Calculated properties

With DFT-LDA, we obtain for In5GaP6 (indium gallium phosphide) (Pm, No. 6) (uniaxially strained by -1.5% along [010]) an a-axis lattice constant of 7.096 Å, a unit-cell parameter b of 4.010 Å, a unit-cell edge length c of 10.01 Å, a density of 4.837 g cm⁻³, an average nearest-neighbor distance of 2.456 Å and a shortest P–neighbor distance in the first coordination shell of 2.350 Å. With DFT (PBE), we obtain for ordered SnS1.75Se0.25 (R3m, No. 160) (uniaxially strained by +1% along [0001]) an a-axis lattice constant of 7.519 Å, a unit-cell edge length c of 18.41 Å, a density of 4.300 g cm⁻³, an average nearest-neighbor distance of 2.616 Å, a shortest S–neighbor distance in the first coordination shell of 2.603 Å and a longest center-to-vertex distance in the S coordination polyhedron of 2.616 Å. With r2SCAN meta-GGA, we obtain for ZnSO4 (F-43m, No. 216) an a-axis lattice constant of 7.789 Å, a density of 2.269 g cm⁻³ and an average nearest-neighbor distance of 1.539 Å. Experiment gives ZnSO4 (orthorhombic, Pnma) a density of 3.8 g/cm³ (298 K). Calculations on Co2Ge (Pnma) with DFT (PBE) yield an a-axis lattice constant of 5.038 Å, a unit-cell parameter b of 3.836 Å, a unit-cell edge length c of 7.214 Å, a density of 9.078 g cm⁻³ and an average nearest-neighbor distance of 2.374 Å. Experimentally, it has a = 5.02, b = 3.82, c = 7.26 Å (orthorhombic Co2Si-type, XRD, on the paper's own axes). Experimentally, Co2Ge (hexagonal, P63/mmc) has a density of 8.91 g/cm³. With DFT (PBEsol), we obtain for SrBi2O6 (strontium bismuth oxide) (P-31m, No. 162) (uniaxially strained by +1.5% along [0001]) an a-axis lattice constant of 5.566 Å, a unit-cell edge length c of 5.426 Å, a density of 6.864 g cm⁻³, an average nearest-neighbor distance of 2.172 Å, a shortest O–neighbor distance in the first coordination shell of 2.123 Å and a longest center-to-vertex distance in the O coordination polyhedron of 2.123 Å. As measured, unstrained SrBi2O6 (P-31m) has a = 5.541, c = 5.34 Å (diffraction). Calculations on PbSiPAs (R3m, No. 160) (under 2 GPa) with rev-vdW-DF2 yield an a-axis lattice constant of 3.399 Å, a unit-cell edge length c of 27.19 Å, a density of 6.246 g cm⁻³, an average nearest-neighbor distance of 2.427 Å, a shortest P–neighbor distance in the first coordination shell of 2.244 Å and a longest center-to-vertex distance in the P coordination polyhedron of 2.244 Å. With PBE+U, we obtain for Eu3Mo2O9 (europium molybdenum oxide) (R-3c, No. 167) an a-axis lattice constant of 9.820 Å and a unit-cell edge length c of 13.72 Å. With DFT (PBE), we obtain for Zr3FeAl2C (zirconium iron aluminum carbide) (Fd-3m, No. 227) an a-axis lattice constant of 12.15 Å. Calculations on KSnI2Br (Amm2) (at 1.5 GPa) with r2SCAN meta-GGA yield an a-axis lattice constant of 5.851 Å, a unit-cell parameter b of 12.20 Å, a unit-cell edge length c of 11.86 Å, a density of 3.856 g cm⁻³, an average nearest-neighbor distance of 3.038 Å and a shortest Br–neighbor distance in the first coordination shell of 2.849 Å. With DFT (PBE), we obtain for Sn2Si6C7Ge (P3m1) (+0.8% biaxial strain in the (0001) plane) an a-axis lattice constant of 3.313 Å, a unit-cell edge length c of 22.19 Å, a density of 4.429 g cm⁻³, an average nearest-neighbor distance of 1.975 Å, a longest center-to-vertex distance in the Ge coordination polyhedron of 2.412 Å and a strain perpendicular to the (0001) plane of -0.314 %. With DFT (PBE), we obtain for Hf2GeTiO8 (P-4m2, No. 115) an a-axis lattice constant of 3.480 Å, a unit-cell edge length c of 10.69 Å, a density of 7.768 g cm⁻³ and an average nearest-neighbor distance of 1.969 Å. With DFT (PBEsol), we obtain for GaAl5As6 (gallium aluminum arsenide) (Pmm2, No. 25) an a-axis lattice constant of 4.019 Å, a unit-cell parameter b of 12.06 Å, a unit-cell edge length c of 5.668 Å, a density of 3.955 g cm⁻³ and an average nearest-neighbor distance of 2.458 Å. With DFT (PBEsol), we obtain for L10 CuAu (P4/mmm, No. 123) (ε_biax = +0.5% in the (001) plane) an a-axis lattice constant of 2.814 Å, a unit-cell edge length c of 3.654 Å, a density of 14.95 g cm⁻³, an average nearest-neighbor distance of 2.702 Å, a shortest Au–neighbor distance in the first coordination shell of 2.702 Å and a longest center-to-vertex distance in the Au coordination polyhedron of 2.814 Å. Experiment gives unstrained CuAu (tetra-auricupride, P4/mmm) a density of 15.03 g/cm³. Experiment gives unstrained CuAu (P4/mmm) a = 2.8, c = 3.67 Å (diffraction). With DFT (PBE), we obtain for NiAs-type BiNi an a-axis lattice constant of 4.170 Å, a unit-cell edge length c of 5.250 Å, a density of 11.24 g cm⁻³ and an average nearest-neighbor distance of 2.683 Å. Measurements on it find a = 4.078, c = 5.371 Å (NiAs type). Calculations on Ba3Ru2MnO9 (barium ruthenium manganese oxide) (P6_3/mmc, No. 194) with PBE+U yield an a-axis lattice constant of 5.848 Å and a unit-cell edge length c of 14.36 Å. With DFT (PBE), we obtain for ordered Cd0.5Zn0.5Se0.5S0.5 (Pmm2, No. 25) (ε_biax = -1% in the (001) plane) an a-axis lattice constant of 4.034 Å, a unit-cell parameter b of 4.082 Å, a unit-cell edge length c of 5.957 Å, a density of 4.888 g cm⁻³, an average nearest-neighbor distance of 2.456 Å and a shortest Zn–neighbor distance in the first coordination shell of 2.390 Å. Calculations on WTi3Si4 (tungsten titanium silicide) (Pmm2, No. 25) (ε_biax = -1% in the (010) plane) with DFT (PBEsol) yield an a-axis lattice constant of 2.942 Å, a unit-cell parameter b of 8.179 Å, a unit-cell edge length c of 4.766 Å, a density of 6.367 g cm⁻³, an average nearest-neighbor distance of 2.612 Å and a shortest Si–neighbor distance in the first coordination shell of 2.598 Å. Calculations on PbSb2O6 (P-31m, No. 162) (ε_biax = +1.5% in the (11-20) plane) with DFT (PBE) yield an a-axis lattice constant of 5.413 Å, a unit-cell edge length c of 5.550 Å, a density of 6.531 g cm⁻³, an average nearest-neighbor distance of 2.083 Å, a shortest Sb–neighbor distance in the first coordination shell of 2.013 Å and a longest center-to-vertex distance in the Sb coordination polyhedron of 2.028 Å. Experiment gives unstrained PbSb2O6 (P-31m) a = 5.295, c = 5.372 Å (single crystal, single-crystal X-ray diffraction). With DFT (PBE), we obtain for PdO2 (palladium oxide) (P4_2/mnm, No. 136) an a-axis lattice constant of 4.589 Å, a unit-cell edge length c of 3.205 Å, a density of 6.811 g cm⁻³, an average nearest-neighbor distance of 2.002 Å, a shortest O–neighbor distance in the first coordination shell of 2.002 Å and a longest center-to-vertex distance in the O coordination polyhedron of 2.028 Å. Experiment gives it a = 4.483, c = 3.101 Å (rutile) and a density of 7.44 g/cm³ (rutile, powder, pycnometric). Calculations on GeF2 (Pnma, No. 62) with PBE+D3(BJ) yield an a-axis lattice constant of 8.434 Å, a unit-cell parameter b of 5.338 Å, a unit-cell edge length c of 4.375 Å, a density of 3.731 g cm⁻³, an average nearest-neighbor distance of 1.901 Å and a shortest Ge–neighbor distance in the first coordination shell of 1.855 Å. Experimentally, GeF2 (orthorhombic, P212121) has a density of 3.64 g/cm³ (298 K). Calculations on SrGd2O4 (strontium gadolinium oxide) (Pnma, No. 62) with PBE+U yield an a-axis lattice constant of 10.27 Å, a unit-cell parameter b of 3.492 Å and a unit-cell edge length c of 12.18 Å. Experimentally, SrGd2O4 (Pnma) has a = 10.123, b = 3.472, c = 12.048 Å (diffraction, on the paper's own axes). Calculations on In2Ga3Al3N8 (Pm) (-0.5% biaxial strain in the (100) plane) with DFT (PBEsol) yield an a-axis lattice constant of 7.730 Å, a unit-cell parameter b of 3.213 Å, a unit-cell edge length c of 7.684 Å, a density of 5.506 g cm⁻³, an average nearest-neighbor distance of 1.933 Å and a shortest In–neighbor distance in the first coordination shell of 2.083 Å. Calculations on Y2O3 (yttrium oxide) (P6/mmm, No. 191) with DFT (PBEsol) yield an a-axis lattice constant of 5.889 Å, a unit-cell edge length c of 3.024 Å, a density of 4.129 g cm⁻³ and an average nearest-neighbor distance of 2.275 Å. In experiments on Y2O3 (cubic, Ia-3), the density is 5 g/cm³. Calculations on ordered ThPSe0.5S0.5 (P2_1/m, No. 11) (under 3 GPa) with r2SCAN meta-GGA yield an a-axis lattice constant of 8.041 Å, a unit-cell parameter b of 3.991 Å, a unit-cell edge length c of 8.207 Å, a density of 8.033 g cm⁻³ and an average nearest-neighbor distance of 2.839 Å.